Simulation summary

hybrid DFT (HSE06) run on CsEuCr2O8 (space group P-3m1) finished: calculated minimum direct band gap = 3.35 eV
hybrid DFT (HSE06) run on ordered ZnSe0.8S0.2 (space group P3m1) finished: calculated minimum direct band gap = 2.47 eV, calculated band gap in the presence of spin-orbit coupling = 2.33 eV, calculated lowest direct energy gap with spin–orbit effects = 2.33 eV; vs measured: ZnSe0.8S0.2 (P63mc): band gap = 2.84 eV (nanostructure, UV-vis absorption edge)
hybrid DFT (HSE06) run on MgZn2Mn3O8 (space group P1) finished: calculated minimum direct band gap = 2.56 eV
hybrid DFT (HSE06) run on FeGeO3 clinopyroxene (space group C2/c) finished: calculated minimum direct band gap = 1.73 eV
DFT (r2SCAN) run on Li2LaPrO2Te2 (space group P4mm) (remark: 4f levels left out) finished: calculated minimum direct band gap = 2.77 eV, calculated band gap in the presence of spin-orbit coupling = 2.14 eV, calculated lowest direct energy gap with spin–orbit effects = 2.51 eV
hybrid DFT (HSE06) run on Rb3Li2GaMo4O16 (space group I-42d) finished: calculated minimum direct band gap = 5.64 eV, calculated band gap in the presence of spin-orbit coupling = 5.63 eV
r2SCAN+rVV10 run on NbP4S10Cl5 (space group P-1) finished: calculated minimum direct band gap = 1.41 eV
DFT (r2SCAN) run on Eu(OH)Br (space group C2/m) finished: calculated minimum direct band gap = 0.51 eV
hybrid DFT (HSE06) run on Na2LiTiF6 (space group P2_1/c) finished: calculated minimum direct band gap = 3.37 eV
DFT (r2SCAN) run on GdCu3(OH)6Cl3 (space group P-3m1) finished: calculated minimum direct band gap = 1.54 eV
hybrid DFT (HSE06) run on Bi2MgPdO6 (space group P21/c) finished: calculated minimum direct band gap = 2.21 eV, calculated band gap in the presence of spin-orbit coupling = 2.06 eV, calculated lowest direct energy gap with spin–orbit effects = 2.14 eV
hybrid DFT (HSE06) run on Ca3MnO4 (space group C2/m) finished: calculated minimum direct band gap = 4.43 eV